Calculations on SrZnBiSb [I4/mmm, tetragonal] with r²SCAN+SOC (remark: doubtful: it includes the strain energy of another functional's geometry) yield an enthalpy of formation of -0.63 eV atom⁻¹. With r2SCAN, we obtain for a (0 1 0)-oriented CdZnS2 surface [Pna2_1, orthorhombic] (11.9 Å thick) an IP of 6.36 eV. With rVV10, we obtain for a two-dimensional (2D) nanosheet of InGaSe3 [C2/m, monoclinic] (1L) an electron effective mass of 0.23 m_e. Calculations on a (1 1 0)-oriented V3AsN surface [Cmcm, orthorhombic] (5.9 Å thick) with r²SCAN+D3(BJ)-ATM yield a specific surface energy of 2.21 J/m². With r2SCAN, we obtain for a (10-10)-oriented Ru3CuAl2 surface [P-3m1, trigonal] (7.3 Å thick) an avg. NN distance rNN of 2.485 Å, a film thickness t from the outermost nuclear positions of 5.804 Å and a smallest interatomic separation of 2.444 Å. With PBEsol, we obtain for Mn3Sn [P6_3/mmc, hexagonal] a N(E) within ~0.2 eV of EF of 1.067 states/eV per atom, a near-EF spin polarization of 27.39 % and a highest spin moment of any atom of 1.604 Bohr magnetons. Experimentally, Mn3Sn (P63/mmc) has an ordered moment of 3 μB (for Mn, by neutron diffraction). Calculations on the (110) surface of Sc4Zr [I4/m] (15.2 Å film) with r2SCAN yield an avg. NN distance rNN of 3.143 Å, a film thickness t from the outermost nuclear positions of 14.14 Å and a smallest interatomic separation of 3.070 Å. With PBEsol, we obtain for the Ni_Co defect (site 1 of 2) in FeCo6Ge [P-6m2, hexagonal] (1 out of 18) a unit-cell edge length a of 4.966 Å, a c of 4.013 Å, an average distance from the dopant site to its 12 nearest neighbors of 2.476 Å and a per-atom volume change ΔV/V0 of 0.063 %. Calculations on the O_N defect (next to 3 Hf and 3 Zr) in Hf3ZrC3N [Cm, monoclinic] (1 out of 6) with r2SCAN yield a unit-cell edge length a of 5.681 Å, a unit cell dimension b of 3.280 Å, a c of 21.46 Å, an average distance from the dopant site to its 6 nearest neighbors of 2.398 Å and a per-atom volume change ΔV/V0 of 0.129 %. With LDA, we obtain for a (0 0 1)-oriented neptunium dodecaboride surface [Fm-3m, cubic] (11.1 Å thick) a magnetic moment per atom of 0.23 μ_B/atom. With r²SCAN+SOC, we obtain for the (010) surface of Ir5RhAl6 [Cmmm] (19.0 Å film) an electron work function of 5.07 eV. Calculations on a (11-20)-oriented Pb2SnSTe2 surface [P-3m1, trigonal] (8.8 Å thick) with LDA (remark: doubtful: it includes the strain energy of another functional's geometry) yield a specific surface energy of 0.41 J/m².